crystal, symmetry, case, method, remark, result, experiment
BeCd2Te5Zn2, "R3m, No. 160", -, HSE06, -, heat of formation -0.53 eV atom⁻¹, -
Ag2GaS4Sc, "I-4, No. 82", -, r2SCAN, -, heat of formation -0.98 eV atom⁻¹, -
VMo2Mn, F-43m, -, HSE06, -, lowest q = 0 optical phonon frequency ν_opt (minus sign if imaginary) 215.1 1/cm, -
La2Rh4FeNiB2, I4/mmm, -, SevenNet-l3i5 (machine-learned potential), without LO-TO splitting, highest optical phonon frequency at Γ 587 1/cm, -
Ba2CuMoN, "P4/mmm, No. 123", -, HSEsol, doubtful: the result may have an error that comes from the set-up or the analysis, highest spin magnetic moment among all atomic sites 1.338 μ_B, -
ordered Mg0.5Zn0.5S0.25Te0.75, "Pmm2, No. 25", uniaxial [100] strain of +3%, PBEsol+U, -, mean atomic volume 27.8 A^3/atom, -
Sc2AlGaN4, C2/m, -, WC, -, calculated bandgap 1.06 eV, -
Mo2Al3, Fdd2, -, SOGGA, -, DOS within ~0.2 eV of E_F 0.682 states/eV per atom, -
ClHK2O, "P21/m, No. 11", uniaxial [001] strain of +1%, MACE-MPA-0 (machine-learned potential), -, E_strain 0.190 meV per atom; tension-positive uniaxial stress 0.275 GPa, -
AuCa3Sn2, "P4/mmm, No. 123", -, r2SCAN, -, lattice parameter a 3.581 Å; lattice parameter c 12.39 Å; ρ 5.793 g/cm³; mean NN distance 3.230 Å, -
F4GeMg, "Amm2, No. 38", -, PBEsol, -, ρ 4.069 g/cm³; mean NN distance 2.213 Å; lattice parameter a 5.308 Å; b-axis lattice constant 5.156 Å; lattice parameter c 5.156 Å; average distance from the Mg site to its 8 nearest neighbors 2.193 Å, -
B1 lead(II) selenide, -, sheared by +5.4% between the [001] and [110] axes, PET-OMat-S (machine-learned potential), without LO-TO splitting, highest optical phonon frequency at Γ 41 1/cm, unstrained PbSe (Fm-3m): zone-centre TO phonon = 44 cm⁻¹ (300 K)
TiWVC3, P3m1, +0.5% biaxial strain in the (10-10) plane, r2SCAN, -, DOS within ~0.2 eV of E_F 0.468 states/eV per atom; E_strain 1.023 meV per atom; ⟨σ_∥⟩ (tension positive) 3.302 GPa, -
Au2In2SbSn, "R3m, No. 160", -, r2SCAN+SOC, -, DOS within ~0.2 eV of E_F 0.303 states/eV per atom, -
ordered Hf0.2Zr0.8S0.6Se1.4, "P3m1, No. 156", uniaxial [11-20] strain of +1%, r2SCAN+rVV10, -, E_strain 0.903 meV per atom; tension-positive uniaxial stress 1.163 GPa, -
yttrium dialuminide, "P6/mmm, No. 191", -, TM, -, calculated bandgap 0.00 eV, "YAl2 (Fd-3m): band gap = 0 eV (a metal, no gap)"
rock salt calcium selenide, "Fm-3m, No. 225", -, PBEsol, -, highest Gamma-point phonon wavenumber of the calculated cell 198.9 1/cm, -
CuTa, "P-6m2, No. 187", -, TM, -, DOS within ~0.2 eV of E_F 0.597 states/eV per atom; average Fermi velocity 4.832 10⁵ m/s, -
AuBaH3, "R3m, No. 160", -, r2SCAN, -, mean atomic volume 16.3 A^3/atom, -
ordered Mg0.5Cd0.5S, "P4/mmm, No. 123", lattice parameters set to MgCdSe2 values, HSE06, -, calculated lowest direct bandgap 1.957 eV, -
F6NiSn, "R-3, No. 148", -, PBEsol+SOC, -, highest spin magnetic moment among all atomic sites 1.700 μ_B; largest single-atom μ_orb (magnitude) 0.179 μ_B, -
ordered In0.8Al0.2Sb, "I-4m2, No. 119", -, MACE-MPA-0+D3(BJ) (machine-learned potential), -, shear modulus (VRH average) 18.46 GPa; E_VRH 48.98 GPa; single-crystal elastic constant C11 79.09 GPa; single-crystal elastic constant C12 22.17 GPa; single-crystal elastic constant C13 40.37 GPa; single-crystal elastic constant C33 60.22 GPa, -
Cl6K2S, "Fm-3m, No. 225", -, WC, -, calculated lowest direct bandgap 2.288 eV, -
lanthanum tantalate, "I41/a, No. 88", +1.2% (001) biaxial strain, r2SCANh+SOC, -, calculated bandgap 6.08 eV, -